ordered In₀.₅Ga₀.₅Te in R3m was studied in MACE-MPA-0+D3(BJ) (machine-learned potential) (remark: without LO-TO splitting), where its highest phonon wavenumber at q = 0 (without LO–TO splitting) equals 232 1/cm. Experiment gives unstrained BP (zinc blende, F-43m) a highest zone-centre phonon of 794 cm⁻¹ (300 K, Raman scattering). Within GFN1-xTB (tight binding), cubic boron monophosphide (-1.5% (001) biaxial strain) (remark: without LO-TO splitting) is found to have a highest phonon wavenumber at q = 0 (without LO–TO splitting) of 802 1/cm. the yttrium scandium indium nitride YScIn₂N₄ in Pmmm (+3% [001] uniaxial strain) was studied in PBEsol, where its lowest Γ-point phonon frequency excluding acoustic modes (imaginary reported as negative) equals 95.47 1/cm. Within vdW-DF-C09, intermetallic Pt₃Ni₃Sn₂ in P4̄m2 is found to have an atomic volume of 14.6 Å3/atom. Within LDA, ordered Sn₀.₅Ge₀.₅Se₂ in P3̄m1 ((0001) plane strained biaxially by +2%, remaining dimensions unchanged) is found to have a N(E) within ~0.2 eV of EF of 0.170 states/eV per atom. Within optB88-vdW, the magnesium zinc oxide Mg₄Zn₃O₇ in R3̄m is found to have a hole effective mass (harmonic mean over directions) of 1.257 m_0. CrVPt2Cd2 in R3m was studied in PBE (remark: not the ground state), where its N(E) within ~0.2 eV of EF equals 1.057 states/eV per atom, its spin polarisation in the vicinity of the Fermi level equals 49.73 % and its highest spin moment of any atom equals 3.508 μB. Within PBEsol, the rubidium scandium copper nitride RbScCuN₂ in P4̄m2 (remark: doubtful) is found to have an atomic volume of 18.4 Å3/atom. the gold sodium oxide Au₃Na₅O₄ in I4/mmm was studied in MACE-MPA-0 (machine-learned potential), where its ΔHf equals -0.97 eV per atom. Within PBE+D3(BJ), the niobium tungsten sulfide NbWS₄ in P6̄m2 (+3% (0001) biaxial strain) is found to have an atomic volume of 19.0 Å3/atom. Within LAK, InGaAs2 in P1 (remark: doubtful: it includes the strain energy of another functional's geometry) is found to have a ΔE vs. C2 order of 0.241 meV/atom. Cs2MnPtI6 in P-3m1 was studied in PBEsol, where its N(E) within ~0.2 eV of EF equals 0.419 states/eV per atom, its spin polarisation in the vicinity of the Fermi level equals -8.54 % and its highest spin moment of any atom equals 4.516 μB. Within TPSS, a nanosheet of palladium(II) selenite (PdSeO₃) is found to have a VBM depth below vacuum of 5.30 eV. Within PBE, the yttrium scandium aluminum nitride YSc₂AlN₄ in C2/m (+2% (100) biaxial strain) is found to have a maximum distance from Y to its first-shell neighbors of 2.376 Å and a relative change in the (100) interplanar spacing of -0.934 %. Within r2SCAN, the tantalum niobium vanadium nitride TaNb₃VN₅ in R3m (at 6 GPa) is found to have a lattice parameter a of 3.064 Å, a c lattice constant of 37.47 Å, a crystallographic density Dx of 9.495 g cm⁻³, an average nearest-neighbor distance ⟨dNN⟩ of 2.145 Å, a shortest N–X distance (X in the first shell) of 2.061 Å and a maximum distance from N to its first-shell neighbors of 2.221 Å. Ga3AlSb4 in P3m1 (+0.75% shear strain between [1-100] and [11-20]) was studied in r2SCAN, where its average nearest-neighbor distance ⟨dNN⟩ equals 2.656 Å, its shortest Al–X distance (X in the first shell) equals 2.659 Å and its maximum distance from Al to its first-shell neighbors equals 2.686 Å. NbTi₅C₃N₃ in Cm was studied in GFN1-xTB (tight binding), where its atomic volume equals 9.0 Å3/atom. Within PBEsol, HfNiGe2Si2 in C2 is found to have a N(E) within ~0.2 eV of EF of 0.496 states/eV per atom. In the lab, AuAl (phase not stated) shows a band gap of 0 eV (metallic, no gap). Within LDA, AuAl in Cmmm is found to have a theoretical band gap Eg of 0.00 eV. Ti₂P₃I₃ in Pm (keeping the Hf₂P₃I₃ lattice) was studied in PBE+D3(BJ) (remark: doubtful), where its N(E) within ~0.2 eV of EF equals 0.359 states/eV per atom. Within EAM (force field), PtCo2Pd5 in Pm (remark: without LO-TO splitting) is found to have a highest phonon wavenumber at q = 0 (without LO–TO splitting) of 244 1/cm. inverse perovskite lithium strontium hydride in Pm3̄m was studied in PBEsol, where its lowest Γ-point phonon frequency excluding acoustic modes (imaginary reported as negative) equals 298.7 1/cm. A nanosheet of antimony(III) iodide (SbI₃) was studied in PBE, where its hole effective mass (harmonic mean over directions) equals 1.718 m_0. Zn₂Mg₆BN in P4/mmm was studied in r2SCAN, where its atomic volume equals 17.0 Å3/atom.